DFT results

crystal	space group	system	measured	method	remark	result
ordered CsAuBr1.5Cl1.5	Fmm2, no. 42	-3.6% biaxial strain in the (100) plane	-	DFT-PBE	-	unit-cell edge length a 11.33 angstrom; cell parameter along the b axis 11.27 angstrom; unit-cell parameter c 10.49 angstrom; ρ_calc 4.984 g/cc
Sn3SiO8	Immm	+0.75% biaxial strain in the (001) plane	-	DFT-PBEsol	-	average volume per atom 11.2 Å3/atom
ordered Mg0.2Cd0.8Ag	P4/mmm, no. 123	-3% biaxial strain in the (110) plane, other dimensions held	-	DFT-PBEsol	-	density of states N(E) averaged over approximately E_F ± 0.2 eV 0.237 states/eV per atom; total energy per atom referenced to zero strain 25.86 meV per atom; direction-averaged in-plane stress σ_ip (positive for tension) -8.134 GPa
Si2CGe	Pmn2_1, no. 31	+1.5% biaxial strain in the (001) plane	-	TPSS	-	density of states N(E) averaged over approximately E_F ± 0.2 eV 0.104 states/eV per atom; total energy per atom referenced to zero strain 4.119 meV per atom; direction-averaged in-plane stress σ_ip (positive for tension) 2.963 GPa
La2RhCuSb4	P-4m2, no. 115	-	-	DFT-PBE	-	density of states N(E) averaged over approximately E_F ± 0.2 eV 0.592 states/eV per atom
W6CdPbSe6	P-6, no. 174	-	-	PET-OMat-S (machine-learned potential)	-	enthalpy of formation -0.17 eV per atom
LiBi8InTe14	P2/m, no. 10	-	-	PET-OMat-S+D3(BJ) (machine-learned potential)	-	average volume per atom 32.2 Å3/atom
PdNiSi4	R-3m	-	-	PET-OMat-S (machine-learned potential)	doubtful: it relaxed to a cell whose proportions differ from the given one's by over 8%	elastic stiffness c44 27.82 GPa; ν_H 0.388; longitudinal wave velocity of the polycrystalline aggregate 5.815 km s⁻¹; polycrystalline transverse sound velocity 2.490 km s⁻¹; Θ_D (elastic) 340.9 K
Sc3Ga2AlN6	Cm, no. 8	at 8 GPa	-	DFT (r2SCAN)	-	maximum distance from N to its first-shell neighbors 2.143 angstrom; (V − V_0)/V_0 -4.806 %
NaLiClBr	R3m	-2.25% uniaxial strain along [0001]	-	MS2	doubtful	hole eff. mass (directional harmonic avg.) 1.135 m_0
Cu	-	at 6 GPa	Cu (Fm-3m) at ambient pressure: volume = 11.81 Å³/atom (diffraction)	EAM (force field)	-	average volume per atom 11.3 Å3/atom
Ni3Al4	R-3m, no. 166	+6.75% shear strain between [0001] and [1-100]	-	PET-MAD-S 1.6 (machine-learned potential)	-	total energy per atom referenced to zero strain 14.66 meV per atom; τ_shear 5.421 GPa
CaSc2Si2O8	P-3c1, no. 165	-2.4% biaxial strain in the (0001) plane, other dimensions held	-	hybrid DFT (HSE06)	-	computed minimum vertical band gap 6.477 eV
Fe7W	Im-3m	-	-	DFT (LDA)	-	net spin moment 1.67 μB per atom
In2BSb2As	Imm2	-	-	PET-MAD-S 1.6 (machine-learned potential)	-	average volume per atom 26.2 Å3/atom
AuB3O6	C2, no. 5	-	-	MACE-MPA-0 (machine-learned potential)	-	incompressibility 68 GPa
Zr2FeIr5B2	P4/mbm, no. 127	-	-	DFT-PBE	-	average volume per atom 13.8 Å3/atom
Fe2Co4InPb	R-3m, no. 166	-	-	SevenNet-0 (machine-learned potential)	-	average volume per atom 13.6 Å3/atom
ordered Cs0.5Rb0.5Cl0.75Br0.25	P4mm, no. 99	-	-	DFT-PBE	-	isotropic shear modulus μ (Hill approximation) 6.75 GPa; Hill Young's modulus E_H 17.54 GPa; elastic stiffness c11 23.54 GPa; elastic stiffness c12 14.82 GPa; elastic stiffness c13 5.17 GPa
hcp Cd	P6_3/mmc, no. 194	-	a = 2.98, c = 5.62 Å (hcp, 298 K), density = 8.64 g/cm³ (given as specific gravity)	PBE+D3(BJ)	-	unit-cell edge length a 3.033 angstrom; unit-cell parameter c 5.304 angstrom; ρ_calc 8.835 g/cc; average nearest-neighbour interatomic distance 3.033 angstrom
SbBAs2	P-3m1, no. 164	-	-	rev-vdW-DF2	-	enthalpy of formation 0.26 eV per atom
Na6AsPSe8	P-4	-1.5% biaxial strain in the (001) plane	-	DFT-PBEsol	-	total energy per atom referenced to zero strain 1.664 meV per atom; direction-averaged in-plane stress σ_ip (positive for tension) -0.630 GPa
W2PtReS8	P3m1	-	-	rVV10	-	ρ_calc 7.353 g/cc; average nearest-neighbour interatomic distance 2.446 angstrom; unit-cell edge length a 3.275 angstrom; unit-cell parameter c 24.45 angstrom; ⟨d⟩ from the Pt site to its 6 NNs 2.459 angstrom
Nb2PtNiSi2	R-3m	on the lattice of Nb2CoNiSi2	-	DFT-PBE	-	computed energy gap 0.00 eV
tetragonal BaTiO3	P4mm, no. 99	-	-	DFT-PBEsol	-	total energy with respect to the Amm2 structure 1.00 meV per atom
GeNiSi	F-43m, no. 216	+1% biaxial strain in the (001) plane	-	DFT-PBE	-	density of states N(E) averaged over approximately E_F ± 0.2 eV 0.352 states/eV per atom; avg. Fermi velocity v_F 7.465 10⁵ m/s; total energy per atom referenced to zero strain 1.301 meV per atom; direction-averaged in-plane stress σ_ip (positive for tension) 1.452 GPa
InGaNAs	Pm, no. 6	-0.5% biaxial strain in the (001) plane	-	DFT-PBE	-	unit-cell edge length a 6.562 angstrom; cell parameter along the b axis 3.742 angstrom; unit-cell parameter c 12.86 angstrom; ρ_calc 5.843 g/cc; average nearest-neighbour interatomic distance 2.183 angstrom; d_min(In–first shell) 2.180 angstrom
K2NiF4-type Ca2SiO4	I4/mmm	-	Ca2SiO4 (orthorhombic): formation enthalpy = -2318 kJ/mol	DFT (r2SCAN)	doubtful: it includes the strain energy of another functional's geometry	enthalpy of formation -3.12 eV per atom
orthorhombic KNbO3	-	-	electronic permittivity = 4.69	DFT-PBEsol	-	lowest optical phonon frequency at Γ (imaginary shown as negative) -52.43 cm-1; direction-averaged optical dielectric constant 5.585
SrPbO3	Pm-3m, no. 221	-	-	DFT (r2SCAN)	-	density of states N(E) averaged over approximately E_F ± 0.2 eV 0.086 states/eV per atom
wurtzstannite Cu2ZnSnS4	-	-	-	DFT-PBEsol	-	total energy with respect to the I-4 structure 8.19 meV per atom
Ti4VN5	R-3m	+0.75% biaxial strain in the (11-20) plane	-	DFT (LDA)	-	computed energy gap 0.00 eV